DFT results

## Si(CN2)2 (space group P-4n2)
r2SCAN+rVV10 results
mean atomic volume: 19 Å3/atom

## K2Ta2O5 (space group P4/mmm, no. 123)
DFT (r2SCAN) results
mean atomic volume: 14 Å3/atom

## NaSn4 (space group I4/m)
DFT (r2SCAN) results
mean atomic volume: 28 Å3/atom

## CsBi3Se5 (space group Pnma, no. 62)
r2SCAN+rVV10 results
mean atomic volume: 32 Å3/atom
experimental value: volume 32.86 Å³/atom (293 K, diffraction)

## Cr3BN (space group Cmcm, no. 63)
DFT-PBEsol results
mean atomic volume: 9 Å3/atom

## Sb3O4Cl (space group P2/c)
r2SCAN+rVV10 results
mean atomic volume: 18 Å3/atom

## Cu2ZnSiTe4 (space group I-4)
r2SCAN+rVV10 results
mean atomic volume: 26 Å3/atom

## AgBi2 (space group I4/mcm, no. 140)
r2SCAN+rVV10 results
mean atomic volume: 26 Å3/atom

## defect pyrochlore sodium metaantimonate
DFT (r2SCAN) results
mean atomic volume: 14 Å3/atom
experimental value: volume 13.27 Å³/atom (diffraction)

## K2PbS2 (space group P-3m1, no. 164)
r2SCAN+rVV10 results
mean atomic volume: 29 Å3/atom

## ZrAuIn2 (space group P4/mmm, no. 123)
DFT (r2SCAN) results
mean atomic volume: 21 Å3/atom

## AgHgGaSe3 (space group Cc, no. 9)
r2SCAN+rVV10 results
mean atomic volume: 26 Å3/atom

## PtAs (space group P63/mmc, no. 194)
DFT (r2SCAN) results
mean atomic volume: 18 Å3/atom

## NaPtGa2 (space group Fm-3m, no. 225)
DFT (r2SCAN) results
mean atomic volume: 16 Å3/atom

## CaPbSb2Br4 (space group P21/m, no. 11)
r2SCAN+rVV10 results
mean atomic volume: 34 Å3/atom

## RaAcAu3Pb (space group P3m1, no. 156)
DFT (r2SCAN) results
mean atomic volume: 30 Å3/atom